Calculated properties

Q: What does EAM (force field) give for CoPt4Fe3 (space group I4/mmm) (remark: not the ground state)?
A: The volume is 12.8 Å³/atom.

Q: What does r2SCAN meta-GGA give for cubic Rb3IrH6 (space group Fm-3m, No. 225) (at 3 GPa)?
A: The volume is 15.0 Å³/atom.

Task: estimate the r2SCAN+D4 result for rhombohedral CdHg2S2Se (space group R3m, No. 160) (-1.5% biaxial strain in the (0001) plane).
Answer: volume 26.3 Å³/atom

Task: estimate the DFT (PBEsol) result for rhombohedral Cr2Se3 (space group R-3, No. 148) (-1% biaxial strain in the (0001) plane).
Answer: volume 19.1 Å³/atom
Experiment gives unstrained Cr2Se3 (R-3) a volume of 19.49 Å³/atom (diffraction).

Q: What does HSE06 hybrid DFT give for MnCo2Ge (space group Fm-3m) (-1% biaxial strain in the (111) plane)?
A: The volume is 11.5 Å³/atom.

Q: What does SevenNet-0 (machine-learned potential) give for tetragonal SrTaO3 (space group I4/mcm, No. 140)?
A: The volume is 13.5 Å³/atom.

Q: What does r2SCAN meta-GGA give for monoclinic Pb3STeSe (space group C2/m, No. 12) (+2.4% biaxial strain in the (100) plane)?
A: The volume is 30.9 Å³/atom.

Q: What does SCAN+rVV10 give for tetragonal YScPt2 (space group P4/mmm, No. 123)?
A: The volume is 18.8 Å³/atom.

Q: What does DFT (PBEsol) give for tetragonal TaFeNi2 (space group I4/mmm, No. 139)?
A: The volume is 12.0 Å³/atom.

Q: What does DFT (PBEsol) give for tetragonal Ti4CrN4 (space group I4/m, No. 87)?
A: The volume is 9.8 Å³/atom.

Q: What does DFT-LDA give for monoclinic CaZnAs (space group C2/m, No. 12)?
A: The volume is 21.2 Å³/atom.

Q: What does HSE06 hybrid DFT give for rhombohedral Ca2OsBiO6 (space group R-3, No. 148) (-2% biaxial strain in the (0001) plane)?
A: The volume is 13.5 Å³/atom.

Q: What does DFT (PBEsol) give for Y2Al3 (space group Cmcm)?
A: The volume is 21.7 Å³/atom.

Q: What does PET-OMat-S+D3(BJ) (machine-learned potential) give for Cs2CoSeSF (space group Cm)?
A: The volume is 23.0 Å³/atom.

Q: What does HSE06 hybrid DFT give for ZnSc4As4S (space group R3m)?
A: The volume is 26.8 Å³/atom.

Q: What does DFT (PBEsol) give for tetragonal CsCuBr2I (space group I4/mmm, No. 139)?
A: The volume is 31.4 Å³/atom.

Q: What does DFT (PBEsol) give for hexagonal TiNi3SiGe (space group P-6m2, No. 187)?
A: The volume is 12.3 Å³/atom.

Q: What does optB88-vdW give for WSn4C5 (space group P3m1)?
A: The volume is 16.2 Å³/atom.

Task: estimate the DFT (PBEsol) result for NbFe2 (space group Fd-3m).
Answer: volume 12.4 Å³/atom

Task: estimate the r2SCAN meta-GGA result for Bi2LaInO6 (space group R3).
Answer: volume 15.9 Å³/atom

Q: What does DFT (PBEsol) give for tetragonal Ga5AsSb4 (space group I-4, No. 82) (+0.75% biaxial strain in the (110) plane)?
A: The volume is 27.5 Å³/atom.

Task: estimate the r2SCAN meta-GGA result for tetragonal Nb8Ta (space group I4/mmm, No. 139).
Answer: volume 18.0 Å³/atom

Q: What does r2SCAN+D3(BJ) give for GeSn3S6Te2 (space group P3m1)?
A: The volume is 24.3 Å³/atom.

Task: estimate the rev-vdW-DF2 result for HfSnSe2Te2 (space group P3m1).
Answer: volume 28.4 Å³/atom

Task: estimate the r2SCAN meta-GGA result for tetragonal MgPd6Al (space group P4/mmm, No. 123).
Answer: volume 14.9 Å³/atom

Q: What does PET-OMat-S (machine-learned potential) give for orthorhombic PbCd3SeTe3 (space group Pmm2, No. 25) (-0.5% biaxial strain in the (001) plane)?
A: The volume is 37.4 Å³/atom.

Task: estimate the DFT (PBEsol) result for cubic In2O3 (+1.5% biaxial strain in the (111) plane).
Answer: volume 13.3 Å³/atom
In experiments on unstrained In2O3 (Ia-3), the volume is 12.94 Å³/atom (diffraction).

Task: estimate the rVV10 result for triclinic C10H12O8 (space group P-1, No. 2) (remark: doubtful: the cell isn't fully relaxed).
Answer: volume 9.4 Å³/atom
In the lab, it shows a volume of 9.75 Å³/atom (110 K, diffraction).

Task: estimate the DFT (PBEsol) result for orthorhombic HfZr3Ti4Ge4 (space group Amm2, No. 38) (-2.4% biaxial strain in the (010) plane).
Answer: volume 16.9 Å³/atom

Q: What does DFT (PBEsol) give for monoclinic Cu2Ni3Sn2 (space group C2/m, No. 12) (at 6 GPa)?
A: The volume is 14.7 Å³/atom.

Task: estimate the PET-MAD-S 1.6 (machine-learned potential) result for hexagonal La3CuZrS7 (space group P6_3, No. 173) (+1.2% biaxial strain in the (10-10) plane) (remark: doubtful).
Answer: volume 24.3 Å³/atom

Q: What does SevenNet-l3i5 (machine-learned potential) give for tetragonal URh2Si2 (space group I4/mmm, No. 139) (+3.6% biaxial strain in the (110) plane)?
A: The volume is 17.1 Å³/atom.
In the lab, unstrained URh2Si2 (I4/mmm) shows a volume of 15.94 Å³/atom (diffraction).